{"compound": "In2GaAlO6", "space_group": "#187", "system": "+1% biaxial strain parallel to (0001), zero out-of-plane strain", "method": "PBEsol", "ΔE vs. the undeformed cell [meV per atom]": 2.821, "average in-plane stress (σ_xx + σ_yy)/2 (tensile > 0) [GPa]": 4.205}
{"compound": "cubic VC", "method": "AM05", "average volume per atom [Å3/atom]": 8.8, "expt.": "volume 9.14 Å³/atom (diffraction)"}
{"compound": "ordered W0.5Mo0.5Co3", "space_group": "#187", "system": "at p = 2.5 GPa", "method": "EAM (force field)", "average volume per atom [Å3/atom]": 12.0}
{"compound": "Cs3LaBr6", "space_group": "#225", "method": "PBEsol", "formation energy [eV atom⁻¹]": -1.96}
{"compound": "Ta7TiC8", "space_group": "Pmmm", "system": "+0.8% biaxial strain in the (001) plane", "method": "PET-OMat-S (machine-learned potential)", "ΔE vs. the undeformed cell [meV per atom]": 2.577, "average in-plane stress (σ_xx + σ_yy)/2 (tensile > 0) [GPa]": 4.590}
{"compound": "Fe2O3", "space_group": "R-3c", "system": "-4.5% biaxial strain in the (0001) plane", "method": "PBEsol", "total magnetic moment per atom [μB per atom]": 0.40, "expt.": "unstrained Fe2O3 (maghemite (γ)): saturation moment per atom 0.476 μB (0 K)"}
{"compound": "PbPd3Se4", "space_group": "#47", "method": "PBEsol", "remark": "doubtful: it includes the strain energy of another functional's geometry", "formation energy [eV atom⁻¹]": -0.20}
{"compound": "TiW", "space_group": "Cmmm", "system": "-0.8% biaxial strain in the (010) plane", "method": "PBE+SOC", "electronic DOS in a window of about ±0.2 eV centered on the Fermi energy [states/eV per atom]": 1.329, "mean Fermi velocity ⟨v_F⟩ [10⁵ m/s]": 3.902}
{"compound": "TaW2ZrS8", "space_group": "#25", "method": "GFN1-xTB (tight binding)", "average volume per atom [Å3/atom]": 17.8}
{"compound": "MnRu2NiAl4", "space_group": "#65", "method": "SevenNet-l3i5 (machine-learned potential)", "average volume per atom [Å3/atom]": 13.4}
{"compound": "Fe7Pd", "space_group": "Cmmm", "system": "-1% uniaxial strain along [100]", "method": "PBEsol", "electronic DOS in a window of about ±0.2 eV centered on the Fermi energy [states/eV per atom]": 0.921, "spin polarisation in the vicinity of the Fermi level [%]": 3.02, "highest spin magnetic moment among all atomic sites [μ_B]": 2.684}
{"compound": "SnGePCl", "system": "isolated sheet, biaxial in-plane strain ε = +1.5%", "method": "LAK", "calculated smallest direct gap [eV]": 1.774}
{"compound": "Zr2Si3C5", "space_group": "#156", "method": "PET-OMat-S (machine-learned potential)", "formation energy [eV atom⁻¹]": -0.07}
{"compound": "ordered Sn0.125Si0.375Ge0.5", "space_group": "#215", "system": "ε_biax = -1% in the (001) plane", "method": "MACE-MPA-0 (machine-learned potential)", "average volume per atom [Å3/atom]": 23.0}
{"compound": "GeBi2Te4", "system": "isolated sheet", "method": "MS2", "remark": "doubtful", "ionization energy [eV]": 5.29}
{"compound": "GaSnSbS4", "system": "isolated sheet", "method": "AM05", "calculated smallest direct gap [eV]": 0.906}